DFT results

We ran DFT (PBE) on BiSb3Te6 (space group Cm) and found that its a-axis length is 15.57 Å, its cell parameter along the b axis is 4.308 Å and its lattice parameter c is 10.55 Å.
We ran DFT (PBE) on vanadium at the Zr position (site 1 of 2) in Zr2TiSiO8 (space group I-4m2) (on 1 of 6 sublattice sites) and found that its a-axis length is 6.712 Å, its lattice parameter c is 6.200 Å, its average distance from the dopant site to its 8 nearest neighbors is 2.153 Å and its relative change in mean atomic volume is -2.083 %.
We ran DFT (PBE) on In at the Ge position (In_Ge) (site 1 of 2) in HfGe2SiO8 (space group Pmmm) (on 1 of 6 sublattice sites) and found that its a-axis length is 2.971 Å, its cell parameter along the b axis is 6.370 Å, its lattice parameter c is 6.671 Å, its average distance from the dopant site to its 6 nearest neighbors is 2.139 Å and its relative change in mean atomic volume is 3.769 %.
We ran r²SCAN+D3(BJ) on InSb2S4Cl (space group C2/m) and found that its a-axis length is 19.88 Å, its cell parameter along the b axis is 3.845 Å, its lattice parameter c is 11.51 Å, its theoretical density is 4.475 g/cc, its mean distance to the closest neighbouring atom is 2.535 Å and its lattice parameter β (conventional cell) is 118.3 °. Measurements on it find a = 19.877, b = 3.852, c = 11.484 Å (293 K, X-ray diffraction, on the paper's own axes).
We ran DFT (PBEsol) on ordered Cd0.2Hg0.8Te (space group Cm) and found that its a-axis length is 7.978 Å, its cell parameter along the b axis is 4.608 Å and its lattice parameter c is 18.99 Å.
When Pt3In5Al (space group P3m1) is calculated with DFT (PBEsol), the a-axis length is 4.415 Å and the lattice parameter c is 11.13 Å.
When Cl at the O position (Cl_O) (site 3 of 4) in LuScSi2O7 (space group C2) (on 1 of 21 sublattice sites) is calculated with DFT (PBEsol), the a-axis length is 6.746 Å, the cell parameter along the b axis is 8.803 Å, the lattice parameter c is 4.728 Å, the average distance from the dopant site to its 2 nearest neighbors is 2.727 Å and the relative change in mean atomic volume is 4.294 %.
We ran DFT (PBE) on S at the F position (S_F) (site 3 of 3) in indium(I) tetrafluoroborate (space group Pnma) (on 1 of 16 sublattice sites) and found that its a-axis length is 10.40 Å, its cell parameter along the b axis is 5.233 Å, its lattice parameter c is 7.785 Å, its avg. dopant–NN distance is 1.975 Å and its relative change in mean atomic volume is 5.451 %.
When Sc4HfZrO10 (space group Pm) is calculated with DFT (PBEsol), the a-axis length is 3.921 Å, the cell parameter along the b axis is 10.46 Å and the lattice parameter c is 5.556 Å.
We ran DFT (PBEsol) on LiAlBr4 (space group Cmmm) and found that its a-axis length is 8.410 Å, its cell parameter along the b axis is 9.593 Å, its lattice parameter c is 3.740 Å, its theoretical density is 3.891 g/cc, its mean distance to the closest neighbouring atom is 2.507 Å and its shortest interatomic contact is 2.466 Å.
We ran DFT (PBE) on Hf3Zr3CN5 (space group Cm) and found that its a-axis length is 12.27 Å, its cell parameter along the b axis is 3.189 Å and its lattice parameter c is 7.793 Å.
When 2H-SiC (space group P63mc) is calculated with DFT (PBE), the a-axis length is 3.097 Å and the lattice parameter c is 5.083 Å. In the lab, SiC (P63mc) shows a = 3.08, c = 5.05 Å (2H (wurtzite)).
When TiTaSiGe (space group Pmmn) is calculated with DFT (PBE), the a-axis length is 3.617 Å, the cell parameter along the b axis is 4.654 Å, the lattice parameter c is 7.572 Å, the theoretical density is 8.587 g/cc, the mean distance to the closest neighbouring atom is 2.579 Å and the shortest interatomic contact is 2.540 Å.
When Si at the Al position (Si_Al) (site 3 of 4) in TiMoAl4 (space group Amm2) (on 1 of 24 sublattice sites) is calculated with DFT (r2SCAN), the a-axis length is 3.890 Å, the cell parameter along the b axis is 3.869 Å, the lattice parameter c is 12.13 Å, the average distance from the dopant site to its 12 nearest neighbors is 2.789 Å and the relative change in mean atomic volume is -0.395 %.
When FeAl (space group R-3m) is calculated with DFT (PBEsol), the a-axis length is 4.025 Å, the lattice parameter c is 4.928 Å, the theoretical density is 5.966 g/cc, the mean distance to the closest neighbouring atom is 2.464 Å and the mean separation ⟨d⟩ between iron and its 8 closest neighbors is 2.465 Å. Experimentally, FeAl (Pm-3m) has a density of 5.6 g/cm³.
We ran DFT (r2SCAN) on tantalum tetratelluride (space group P4/mcc) and found that its a-axis length is 6.617 Å, its lattice parameter c is 6.919 Å, its theoretical density is 7.579 g/cc, its mean distance to the closest neighbouring atom is 2.892 Å and its shortest interatomic contact is 2.892 Å. In the lab, TaTe4 (P4/mcc) shows a = 6.51, c = 6.81 Å (powder X-ray diffraction).
We ran DFT (PBE) on N substituting for O (next to 3 Mg and 2 Zn) in MgZnO2 (space group P-6m2) (1 in 16) and found that its a-axis length is 3.524 Å, its lattice parameter c is 4.318 Å, its average distance from the dopant site to its 5 nearest neighbors is 2.074 Å and its relative change in mean atomic volume is 0.243 %.
We ran DFT (r2SCAN) on As at the Ge position (As_Ge) (next to 1 Ge and 3 Si) in ordered Ge0.4Si0.6 (space group C2/m) (on 1 of 12 sublattice sites) and found that its a-axis length is 12.96 Å, its cell parameter along the b axis is 3.903 Å, its lattice parameter c is 9.555 Å, its average distance from the dopant site to its 4 nearest neighbors is 2.455 Å and its relative change in mean atomic volume is -0.238 %.
When Nb2MnSi6 (space group C222) is calculated with DFT (PBE), the a-axis length is 4.628 Å, the cell parameter along the b axis is 8.215 Å, the lattice parameter c is 6.531 Å, the theoretical density is 5.474 g/cc, the mean distance to the closest neighbouring atom is 2.520 Å and the shortest interatomic contact is 2.508 Å.
When B substituting for Si in GeSiO4 (space group Cmmm) (1 in 4) is calculated with DFT (PBEsol), the a-axis length is 6.108 Å, the cell parameter along the b axis is 6.206 Å, the lattice parameter c is 2.775 Å, the average distance from the dopant site to its 6 nearest neighbors is 1.973 Å and the relative change in mean atomic volume is 1.671 %.
When S at the I position (S_I) in caesium dichloroiodide (space group R-3m) (on 1 of 8 sublattice sites) is calculated with DFT (PBEsol), the a-axis length is 6.192 Å, the lattice parameter c is 12.17 Å, the average distance from the dopant site to its 2 nearest neighbors is 2.290 Å and the relative change in mean atomic volume is -1.440 %.
When PdNiAu2 (space group P4/mmm) is calculated with DFT (PBE), the a-axis length is 2.894 Å, the lattice parameter c is 7.390 Å, the theoretical density is 15.00 g/cc, the mean distance to the closest neighbouring atom is 2.714 Å and the shortest interatomic contact is 2.669 Å.
When O at the P position (O_P) in NbAsP (space group C2/m) (on 1 of 12 sublattice sites) is calculated with DFT (PBEsol), the a-axis length is 9.104 Å, the cell parameter along the b axis is 3.327 Å, the lattice parameter c is 7.534 Å, the avg. dopant–NN distance is 1.750 Å and the relative change in mean atomic volume is -1.359 %.
When F at the O position (F_O) (site 2 of 2) in GaAlO3 (space group R32) (F doping level: 16.7%) is calculated with DFT (r2SCAN), the a-axis length is 5.068 Å, the lattice parameter c is 13.52 Å, the average distance from the dopant site to its 4 nearest neighbors is 2.188 Å and the relative change in mean atomic volume is 8.992 %.